Computed values

Task: estimate the M05-2X result for AgIn₅S₈ (No. 111).
Answer: calculated direct gap E_g,dir 4.118 eV

Q: What does CAM-B3LYP give for ScHfTaO₆ (No. 102) (+4.5% uniaxial strain along [100], other dimensions held)?
A: The calculated direct gap E_g,dir is 8.210 eV.

In experiments on unstrained InGaZnO4 (R-3m), the band gap is 3.27 eV (powder, optical gap).
Task: estimate the SOGGA11 result for InGaZnO₄ (No. 160) (-0.5% biaxial strain in the (10-10) plane).
Answer: calculated direct gap E_g,dir 1.564 eV

Task: estimate the RS-DDH result for MgBe2Se3 (Cc).
Answer: calculated direct gap E_g,dir 4.111 eV

Task: estimate the GW (G₀W₀@r2SCAN) result for Hf₃TiO₈ (No. 12).
Answer: calculated direct gap E_g,dir 4.346 eV

Task: estimate the DFT-HSE06 result for CdHgS₂ (No. 160) (at 1.5 GPa).
Answer: calculated direct gap E_g,dir 1.055 eV

Task: estimate the DFT-HSE06 result for MgPbF₆ (No. 225).
Answer: calculated direct gap E_g,dir 5.297 eV

Q: What does HSE12 give for CdGaAlSSe₃ (No. 1) (-1% biaxial strain in the (001) plane)?
A: The calculated direct gap E_g,dir is 3.330 eV, the elastic strain energy is 0.738 meV/atom and the average in-plane normal stress (+ tensile, − compressive) is -0.473 GPa.

Q: What does sX-LDA give for InGaBP₃ (No. 186)?
A: The calculated direct gap E_g,dir is 0.242 eV.

Q: What does r2SCAN+SOC give for Tl2PdHgBr6 (C2/m) (on the lattice of Tl2PdHgCl6)?
A: The calculated direct gap E_g,dir is 1.260 eV.

In the lab, BiSBr (Pnma) shows a smallest direct gap of 2.03 eV (film, photothermal deflection spectroscopy).
Q: What does revTPSS give for BiSBr (No. 11)?
A: The calculated direct gap E_g,dir is 2.045 eV.

Q: What does DFT-PBEsol give for In₂AlN₃ (No. 156) (at 15 GPa)?
A: The calculated direct gap E_g,dir is 0.488 eV.

Q: What does TASK give for 2H-WTe2 (P63/mmc) (+2% uniaxial strain along [0001])?
A: The calculated direct gap E_g,dir is 1.178 eV.

Task: estimate the DFT-HSE06 result for CsRbAg₂Se₂ (No. 99).
Answer: calculated direct gap E_g,dir 1.531 eV

Task: estimate the evGW@r2SCAN result for KTaAs₂ (No. 122) (+1.6% biaxial strain in the (001) plane).
Answer: calculated direct gap E_g,dir 1.345 eV

Task: estimate the HISS+SOC result for Sr₂Hf₃O₈ (No. 12) (at 4.5 GPa).
Answer: calculated direct gap E_g,dir 7.022 eV

Task: estimate the MN12-L result for FrNa₂AsS₄ (No. 121) (+2.25% biaxial strain in the (100) plane).
Answer: calculated direct gap E_g,dir 2.522 eV

When unstrained ZnTa2O6 (Pbcn) is measured, the band gap is 4.36 eV.
Task: estimate the RS-DDH result for ZnTa2O6 (C2/m) (on the lattice of CdTa2O6).
Answer: calculated direct gap E_g,dir 6.410 eV

Task: estimate the rMS-RPBEl result for Mg₂CdZnTe₄ (No. 115) (at 3 GPa).
Answer: calculated direct gap E_g,dir 1.943 eV

In the lab, unstrained SiC (3C, F-43m) shows a smallest direct gap of 6.0 eV (298 K).
Q: What does DFT-HSE06 give for 4H-SiC (No. 186) (+2.4% uniaxial strain along [11-20])?
A: The calculated direct gap E_g,dir is 4.386 eV.

Q: What does DFT-HSE06 give for smithsonite (ZnCO₃) (No. 167) (-3% biaxial strain in the (11-20) plane)?
A: The calculated direct gap E_g,dir is 6.848 eV.

Q: What does HSEsol give for Pb₅SSe₄ (No. 139)?
A: The calculated direct gap E_g,dir is 0.668 eV.

Task: estimate the HISS+SOC result for Na2CaHfTe4 (P2/m) (-2.4% biaxial strain in the (001) plane).
Answer: calculated direct gap E_g,dir 0.695 eV, elastic strain energy 8.257 meV/atom and average in-plane normal stress (+ tensile, − compressive) -1.852 GPa

Experimentally, AlN (F-43m) has a smallest direct gap of 5.93 eV (film, spectroscopic ellipsometry).
Task: estimate the sX-LDA result for zincblende AlN (-1% uniaxial strain along [111]).
Answer: calculated direct gap E_g,dir 5.166 eV

Q: What does DFT-HSE06 give for NaTlS₂ (No. 187)?
A: The calculated direct gap E_g,dir is 0.858 eV.

Q: What does r2SCAN0 give for AgCuAl₂O₄ (No. 187)?
A: The calculated direct gap E_g,dir is 4.375 eV.

Q: What does DFT-HSE06 give for Ag₂NaInI₄ (No. 10)?
A: The calculated direct gap E_g,dir is 2.666 eV.

Task: estimate the DFT-PBEsol result for Al₂B₃P₄Sb (No. 160).
Answer: calculated direct gap E_g,dir 0.966 eV

Task: estimate the evGW@r2SCAN result for ZrS₂ (No. 166).
Answer: calculated direct gap E_g,dir 2.802 eV

Q: What does DFT-HSE06 give for vacancy-ordered double perovskite Cs₂HfBr₆ (on the lattice of Cs2HfCl6)?
A: The calculated direct gap E_g,dir is 4.373 eV.

Task: estimate the DFT-HSE06 result for BeHg₃S₄ (No. 121).
Answer: calculated direct gap E_g,dir 1.413 eV

Task: estimate the DFT-HSE06 result for K2BaSnI6 (R3).
Answer: calculated direct gap E_g,dir 3.668 eV